First-principles data

According to r2SCAN, TiZn6Al in Cmmm has a plasma frequency of 4.27 eV, an rms band velocity at the Fermi level of 6.05 ×10⁵ m/s, a figure of merit ρ_0λ of 17.9 ×10⁻¹⁶ Ω m², a minimum plasma frequency of 4.07 eV, a highest plasma frequency ω_p in any direction of 4.52 eV and a resistivity–mean free path product along the best axis of 17.5 ×10⁻¹⁶ Ω m². In the lab, Ga2MnS4 (I-4) shows a band gap of 3.75 eV (single crystal, along c, spectroscopic ellipsometry). At the HSE06 level, Ga2MnS4 in P-42m shows a calculated E_gap of 2.66 eV. At the r2SCAN+rVV10 level, Ca2Ba3Sb3 in P6_3/mcm shows a Ca quadrupolar coupling constant C_Q (absolute value) of 0.033 MHz, a highest nuclear quadrupole resonance frequency of calcium of 0.007 MHz, a V_zz at the Sb nucleus of -13.0 ×10²¹ V/m², an asymmetry parameter η of the Sb EFG tensor of 0.45, a Sb quadrupolar coupling constant C_Q (absolute value) of 171 MHz and a highest nuclear quadrupole resonance frequency of antimony of 49.4 MHz. At the r2SCAN+rVV10 level, the 121Sb Mössbauer effect in AuCeSb in P6_3/mmc shows a Sb Mössbauer shift δ (w.r.t. InSb) of 1.22 mm/s and an asymmetry parameter η of the Sb EFG tensor of 0.00. According to r2SCAN+U, MnCoO4 in C2/c has a bulk modulus K of 113 GPa. According to r2SCAN, GaMg3Ba4 in P4/mmm has a V_zz at the Ga nucleus of -2.04 ×10²¹ V/m², an asymmetry parameter η of the Ga EFG tensor of 0.00, a Ga quadrupolar coupling constant C_Q (absolute value) of 8.42 MHz and a highest nuclear quadrupole resonance frequency of gallium of 4.21 MHz. According to r2SCAN, Y2EuS4 in Pnma has a shortest Y–S bond length of 2.72 Å and a shortest Eu–S bond length of 2.95 Å. At the r2SCAN+rVV10 level, Ti2MnNa3Te6 in C2/m shows a site-projected magnetic moment of Mn of 4.37 μ_B and a site-projected magnetic moment of Ti of 0.67 μ_B.